Computed values

Within GGA-PBEsol, SiSn in P63mc is found to have a volume of 26.9 Å³/atom.
Within MACE-MPA-0 (machine-learned potential), cubic Sr₂HfGeO₆ in Fm-3m, no. 225 is found to have a volume of 12.6 Å³/atom.
TaSiC2 in Pm (-0.75% uniaxial strain along [001]) was studied in r2SCAN meta-GGA, where its volume equals 12.2 Å³/atom.
Measurements on unstrained LaSc3B4O12 (Cc) find a volume of 11.10 Å³/atom (diffraction). Within PET-OMat-S (machine-learned potential), trigonal LaSc₃B₄O₁₂ (-2% uniaxial strain along [1-100]) is found to have a volume of 11.3 Å³/atom.
Within GGA-PBEsol, C2Si in P3m1 is found to have a volume of 8.9 Å³/atom.
trigonal Cd₂Zn₆S₇Se in P3m1, no. 156 (+0.8% biaxial strain in the (0001) plane) was studied in Stillinger-Weber (force field), where its volume equals 21.5 Å³/atom.
Within r2SCAN meta-GGA, NiAs-type nickel bismuthide is found to have a volume of 19.2 Å³/atom.
Within PBE+D3(BJ), monoclinic HfSnCl₈ in P2, no. 3 (-1.5% uniaxial strain along [100]) is found to have a volume of 27.1 Å³/atom.